DFT results

1. Lu3C2 (P-3m1): PET-MAD-S 1.6 (machine-learned potential) lowest zone-centre optic mode frequency (negative when imaginary) 74.95 1/cm
2. MgAuAl4 (C2/m): HISS+SOC volume 17 Å3/atom
3. trigonal Zr3C2 (#164): vdW-DF3-opt2 calculated VBM–CBM gap 0.0 eV
4. cubic HfNi5 (#216): HSE06 degree of spin polarisation around E_F 26.28 %, maximum local spin moment 0.975 Bohr magnetons
5. hexagonal ScAuGe (#186): PBEsol volume 18 Å3/atom; vs experimental value: volume 18.34 Å³/atom (diffraction)
6. monoclinic La2Fe2Al2C (#12), +0.8% biaxial strain parallel to (001): r²SCAN electronic DOS in a window of about ±0.2 eV centered on the Fermi energy 0.622 states/eV per atom, strain energy 1.168 meV per atom, average in-plane stress (σ_xx + σ_yy)/2 (tensile > 0) 1.160 GPa
7. Ga2AlAsSb2 (P3m1), +1.5% uniaxial strain along [0001]: LAK volume 29 Å3/atom
8. rhombohedral Se4O9 (#148), -1% biaxial strain parallel to (0001): r2SCAN+D3(BJ)-ATM volume 12 Å3/atom